Task: estimate the PET-OMat-S+D3(BJ) (machine-learned potential) result for Cu2Ga2S3Se in C2 (C2 order with 42% unlike pairs).
Answer: volume 19.2 Å³/atom

Q: What does CHGNet 0.3.0+D3(BJ) (machine-learned potential) give for zinc-blende CdTe in F-43m (remark: without LO-TO splitting)?
A: The highest zone-center phonon is 115 cm-1.
Experiment gives it a highest zone-centre phonon of 141 cm⁻¹ (Raman scattering).

Q: What does SevenNet-0 (machine-learned potential) give for Sr₂HfTiO₆ in P4/mmm (+2% uniaxial strain parallel to [100])?
A: The volume is 13.4 Å³/atom.

Task: estimate the SevenNet-l3i5+D3(BJ) (machine-learned potential) result for Ba₂SrZr₃O₉ in P4/mmm (remark: without LO-TO splitting).
Answer: highest zone-center phonon 761 cm-1

Q: What does PBEsol give for BAlNP in Pmc21?
A: The volume is 11.5 Å³/atom.

Q: What does GFN1-xTB (tight binding) give for ordered Ga₀.₂₅Al₀.₇₅As in Amm2 (-1.5% uniaxial strain parallel to [100])?
A: The energy relative to the unstrained cell is 1.268 meV/atom and the uniaxial stress, positive in tension is -1.234 GPa.

Task: estimate the LDA result for CuNiO₂ in P4/mmm (remark: doubtful).
Answer: density of states within about 0.2 eV of the Fermi level 0.785 states/eV per atom and mean Fermi velocity 4.400 10⁵ m/s

Task: estimate the PBE0@PBE result for a sheet of InGa5Te6 (-1.2% biaxial strain in its plane).
Answer: ionization potential 5.62 eV

Q: What does PBE+D3(BJ) give for W₂ZrS₆ in P3m1 (biaxially strained by -1.5% in the (0001) plane, cell otherwise fixed)?
A: The mean distance to the nearest neighbour is 2.445 Å, the shortest distance from W to its first shell of neighbours is 2.418 Å and the longest distance from W to its first shell of neighbours is 2.421 Å.

Q: What does PBEsol give for Sn₃SSeTe in P3m1?
A: The shear modulus (Hill average) is 31.55 GPa, the Young's modulus (Hill average) is 79.40 GPa, the elastic constant C11 is 96.69 GPa, the elastic constant C12 is 29.62 GPa, the elastic constant C13 is 41.59 GPa and the elastic constant C33 is 75.04 GPa.

Q: What does PBEsol give for In2Ga2AlP5 in Cm (+2% biaxial strain in the (010) plane, other dimensions held)?
A: The mean distance to the nearest neighbour is 2.425 Å, the shortest distance from P to its first shell of neighbours is 2.377 Å and the longest distance from P to its first shell of neighbours is 2.588 Å.

Q: What does PBE give for ZrSSe in Imma?
A: The density is 4.421 g/cm³, the mean distance to the nearest neighbour is 2.619 Å, the lattice constant a is 7.465 Å, the lattice constant b is 7.667 Å, the lattice constant c is 10.62 Å and the mean distance from the Zr site to its 6 nearest neighbours is 2.642 Å.

Q: What does PET-OMat-S+D3(BJ) (machine-learned potential) give for ordered Ge₀.₅Si₂.₅N₄ in R-3m?
A: The volume is 8.5 Å³/atom.

Task: estimate the LDA+U result for GeSiN₂O in P2₁.
Answer: electron effective mass 0.44 m_e

Task: estimate the WC result for ordered PtGa₁.₇₅Al₀.₂₅ in Amm2.
Answer: density of states within about 0.4 eV of the Fermi level 0.403 states/eV per atom

Task: estimate the LDA result for CoNiGe₂ in Pmc2₁ (-0.5% uniaxial strain parallel to [010]).
Answer: density of states within about 0.2 eV of the Fermi level 0.336 states/eV per atom, energy relative to the unstrained cell 0.128 meV/atom and uniaxial stress, positive in tension -0.761 GPa